First-principles data

[DFT (r2SCAN)] NdCo2Si2 (I4/mmm), (103) surface, no spin: workfunction = 3.9 eV
[the study of doping limits (r2SCAN+rVV10, against HSE06's band edges)] ordered GeTe0.5Se0.5 (#160): n-type doping limit below the conduction band minimum = 0.58 eV, p-type pinning energy relative to the VBM = -0.48 eV
[DFT (r2SCAN)] Zr3Ta2Ga3C (P63/mcm), (11-22) surface: surface formation energy = 2.2 J/m2
[r2SCAN+rVV10] Cl4 K1 Nd1 (#141): E_form = -2.6 eV atom⁻¹
[DFT (r2SCAN)] Be1 Bi18 C1 In4 Zr30 (#157), (10-12) facet: surface formation energy = 1.2 J/m2
[hybrid DFT (HSE06)] Al2 Ca1 O4 (#59): computed band gap E_g = 6.4 eV
[HSE06+D3] 3R-ZrCl2: volume per atom = 20 Å³/atom; vs experimental value: volume = 21.33 Å³/atom (diffraction)
[DFT (r2SCAN)] Cd1 In22 S48 Sc8 Tc1 (#146): E_form = -1.1 eV atom⁻¹
[the study of a defect (r2SCAN+rVV10, against HSE06's band edges)] ordered Mg0.75Cd0.25Te (#194), hydrogen interstitial: formation energy of the defect with the Fermi level at mid-gap, under growth conditions that favour it = 1.49 eV
[DFT (r2SCAN)] Sr2Hf3Te2 (I4/mmm): volume per atom = 30 Å³/atom
[DD-RSH-CAM with spin-orbit coupling] Ag2 Cd1 Ge1 S3 Se1 (#7): computed band gap E_g = 2.2 eV
[r2SCAN+rVV10] Cs1 Sb3 Ti3 (#12): volume per atom = 26 Å³/atom
[DFT (r2SCAN)] Co1 Ga1 Ge3 Ni3 (#6) (remark: the magnetic order is undecided): net spin moment = 0.0 μB/atom
[DFT-PBEsol] O19 Ti10 (#12): volume per atom = 11 Å³/atom
[derived from a search for surface states (r2SCAN)] N4 Si1 Sn1 Zn2 (#31): surface-to-bulk band gap ratio (semilocal DFT) = 92 %
[DFT (r2SCAN)] W2Cr3Ga (P-3m1), (11-20) surface: surface formation energy = 2.7 J/m2
[DFT (r2SCAN)] N4 Sc1 W2 (#58), (310) facet: surface formation energy = 1.8 J/m2
[hybrid DFT (HSE06)] Ba2 Rb2 Te3 (#199): computed band gap E_g = 2.9 eV
[DFT (r2SCAN)] Cs3TlNi2Te4 (Cmcm), (110) surface (remark: the crystal distorts in a learned potential): VBM depth below vacuum (semi-local functional) = 3.05 eV, electron affinity (semilocal DFT) = 2.25 eV
[r2SCAN+U+rVV10] Al1 Bi1 Mn2 O8 Pb1 (#12): ρ_calc = 6.98 g/cm³, energy above the lowest-energy combination of other phases = 42 meV per atom
[DFT (r2SCAN)] Pb1 Pt2 Te1 (#59): volume per atom = 22 Å³/atom
[r2SCAN+rVV10] Mg6Zn4In3Te14 (P-3m1), (0001) surface: surface formation energy = 0.3 J/m2
[DFT (r2SCAN)] Ba3 Cu2 O6 (#139): ρ_calc = 6.29 g/cm³, energy above the lowest-energy combination of other phases = 89 meV per atom, atomization energy per atom = 4.70 eV atom⁻¹, density of states at the Fermi level = 0.17 per eV per atom
[hybrid DFT (HSE06)] ordered SrTe0.5Se0.5 (#166): computed minimum vertical gap between the valence and conduction bands = 3.25 eV